Compound, Symmetry, System, Method, Calculated VBM–CBM gap [eV], experiment
AsNbZr, I4/mmm, +1.6% biaxial strain in the (001) plane, HISS, 0.00, -
CuScY2, P4mm, -, HSEsol, 0.00, -
Cl2HY, P63/mmc, -, LDA, 3.85, -
Ge3PbSiSn7, P3m1, -, r2SCAN+SOC, 0.00, -
AlAs3Ga2, P3m1, at 4 GPa, WC, 0.98, -
Ru5Ag3, Amm2, -, HSE06, 0.00, -
AgCaIn, I4/mmm, on the lattice of CaMgIn, HSE06, 0.00, -
WC-type NNb, -, +1.5% shear strain between [11-20] and [1-100], HSE06, 0.00, "unstrained NNb (Fm-3m): band gap = 0 eV (a metal, no gap)"
Al5AsP4, Imm2, at 8 GPa, DD-r2SCANH, 2.16, -
Al2LuN3, Imm2, -, HSE06, 3.29, -
PbGe3, C2/m, -, PBEsol, 0.00, -
GeO, Pmn21, -, evGW@r2SCAN, 2.07, -
α-AgAlO2, -, -, HSE06, 2.83, "band gap = 3.2 eV (3-layer polytype, powder, diffuse reflectance)"
HfPd2Si, P63/mmc, -, GAM, 0.00, -
Ga2SSe2, Cm, -4.5% biaxial strain in the (100) plane, HSE06+D3(BJ), 1.70, -
In2O5Pb2, P4/mmm, -, LDA, 0.83, -
Ba3Lu4O9, R3, -1.2% biaxial strain in the (10-10) plane, HSE06, 5.05, "unstrained Ba3Lu4O9 (R3): band gap = 5.64 eV (powder, diffuse reflectance)"
MgMoTi2, P4/mmm, -, LAK, 0.00, -
CdLiNaO4Ti, I-4, -, DD-r2SCANH, 5.88, -
BiClSe, P63mc, -, HSE06+D3(BJ), 1.86, -
As2Ba3N8O6P4, P-1, +2.4% uniaxial strain along [001], r2SCANh, 5.12, -
In4NP3, Pmm2, -, r2SCAN+SOC, 0.00, -
Br6LuNa3, R3, -, HISS+SOC, 6.10, -
Ag2Au, C2/m, -0.75% biaxial strain in the (001) plane, HSE06, 0.00, -